Computed values

When L12 Sn3La (Pm-3m) is calculated with DFT (PBE), the cell volume per atom is 28 Å^3/atom. In the lab, Sn3La (Pm-3m) shows a volume of 27.34 Å³/atom (diffraction).
When In3AlN4 (Pm) is calculated with GFN1-xTB (tight binding), the cell volume per atom is 16 Å^3/atom.